Calculated properties

r2SCAN meta-GGA predicts that K2Sn(AsO4)2 in P-3 has a computed minimum vertical gap between the valence and conduction bands of 3.93 eV. r2SCAN meta-GGA gives TiGe$_2$O$_6$ in C2, #5 a crystal density of 3.55 g/cm³, an energy above the convex hull of competing phases of 82 meV/atom and an atomization energy per atom of 5.52 eV atom⁻¹. r²SCAN+rVV10 gives the (111) In$_8$CAs$_7$S$_{31}$F surface in P1, #1 a surface formation energy of 0.43 J/m^2. r2SCAN meta-GGA gives RbCu$_2$VSe$_2$S$_2$ in Ama2, #40 a computed energy gap of 1.14 eV. r²SCAN+U gives Pd$_3$Ti$_2$Ta$_2$O$_{12}$ in C2/m, #12 a net magnetization of 0.00 Bohr magnetons per atom. r²SCANh predicts that KMnS$_2$ in Pnma, #62 has a computed energy gap of 1.80 eV. r²SCAN with the RPA's correction gives D022 TaPd3 in I4/mmm a mean energy of a vacancy set including the random-phase approximation correction of 2.01 eV. r2SCAN meta-GGA gives Pd$_3$Bi$_4$ in C2/m, #12 a G-modulus of 22 GPa and a modulus of elasticity in tension of 60 GPa. r2SCAN meta-GGA gives the (310) IrCd$_4$ surface in Im$\bar{3}$m, #229 a work function Φ of 3.83 eV. r²SCAN+rVV10 predicts that Cs$_2$NaTaTe$_4$ in C2/c, #15 has a K$_0$ of 11 GPa. r2SCAN meta-GGA gives NaSn$_2$I$_3$Br$_2$ in Cmcm, #63 a net magnetization of 0.00 Bohr magnetons per atom. HSE06 hybrid DFT predicts that Li$_2$SrGeS$_4$ in I$\bar{4}$2m, #121 has a computed minimum vertical gap between the valence and conduction bands of 3.24 eV and a computed E$_{gap}$ with SO coupling of 3.24 eV. Measurements on Li2SrGeS4 (I-42m) find a band gap of 3.75 eV (tetragonal) and a band gap of 3.75 eV (powder, optical absorption edge). r²SCAN+rVV10 gives PbGaF$_7$ in Imma, #74 a G-modulus of 23 GPa and a modulus of elasticity in tension of 57 GPa. a fit to the RPA's screening (on r²SCAN's bands) gives Cs$_3$Li$_2$CuSeS$_2$ in Pmmn, #59 a screening wave vector of 1.20 Å⁻¹. r2SCAN meta-GGA gives Hf$_2$In$_2$N in P$\bar{3}$m1, #164 a ΔE$_f$ of -0.90 eV atom⁻¹. r2SCAN meta-GGA gives GdSc$_{14}$TiO$_{24}$ in P1, #1 (remark: the magnetic order is undecided) a largest local moment of 6.82 Bohr magnetons, a saturation magnetization of 0.15 T and an energy of the lowest non-ferromagnetic order relative to the ferromagnetic state of -2 meV per magnetic atom. HSE06 hybrid DFT gives In2AlP3 in Cmc21 a valence-band N$_v$*K* at the HSE06 level of 0.9, a hole mass m$_h$ along the lowest-mass direction with the HSE06 hybrid functional of 0.65 m_0, a HSE06 hole effective mass along the heaviest direction of 1.13 m_0, a minimum same-k energy spacing between the topmost valence band and the next near the valence band maximum in HSE06 of 0.05 eV, an assured HSE06 complexity factor for holes of 0.9 and an assured hole DOS mass m$_{dh}$ calculated with the HSE06 hybrid functional of 0.72 m_0. a search for hops corrected in HSE06 (with a learned potential, which alone relaxed some or all structures) gives SrCa$_2$N$_2$ in C2/m, #12 (ion: Ca, by: vacancy, directions: 1) a HSE06 hybrid-functional diffusion barrier of calcium vacancies along the easiest route of 0.54 eV. r2SCAN meta-GGA gives Mn3AlB4 in Pmmm a G-modulus of 142 GPa and a modulus of elasticity in tension of 326 GPa. r2SCAN meta-GGA gives the (102) LaTi$_3$NbN$_5$ surface in Pmm2, #25 a surface formation energy of 1.63 J/m^2. r2SCAN meta-GGA predicts that the (105) surface of Pt2Zn in I4/mmm has a surface formation energy of 1.72 J/m^2. r²SCAN+rVV10 gives Cs$_2$Ca$_2$BiSb in P2$_1$/m, #11 a K$_0$ of 23 GPa. r²SCAN+rVV10 gives Na$_5$(CN$_2$)$_2$ in C2/m, #12 a K$_0$ of 31 GPa. r²SCAN+rVV10 gives Cs$_2$NiAl$_4$Si$_2$ in I4/mmm, #139 a G-modulus of 27 GPa and a modulus of elasticity in tension of 64 GPa. r²SCAN, from the Fermi surface gives Ni$_2$Si in P$\bar{6}$2m, #189 an average Drude plasma frequency of 4.02 eV. Measurements on Ni2Si (Pnma) find a plasma energy of 2.4 eV (optical). r2SCAN meta-GGA predicts that PrPaO4 in Pbcm (remark: 4f moments left out) has a net magnetization of 0.00 Bohr magnetons per atom. r²SCAN+U+rVV10 gives FeO(NO$_3$) in Pna2$_1$, #33 a crystal density of 2.81 g/cm³ and an energy above the convex hull of competing phases of 117 meV/atom. r2SCAN meta-GGA predicts that the (2$\bar{1}$$\bar{1}$2) Ca$_7$Bi$_2$TeI$_6$ surface in P$\bar{3}$1m, #162 has a surface formation energy of 0.26 J/m^2. r2SCAN meta-GGA predicts that Mg$_9$Ni$_7$Sn$_8$ in F$\bar{4}$3m, #216 has a volume per atom of 19.4 Å^3/atom. r2SCAN meta-GGA gives MnTcO5 in I-4 a computed energy gap of 0.10 eV. r2SCAN meta-GGA predicts that Zr2TaC2 in C2/c has a volume per atom of 14.8 Å^3/atom. HSE06 hybrid DFT predicts that LiSrGaAl$_2$N$_4$ in P$\bar{1}$, #2 has a computed energy gap of 4.15 eV.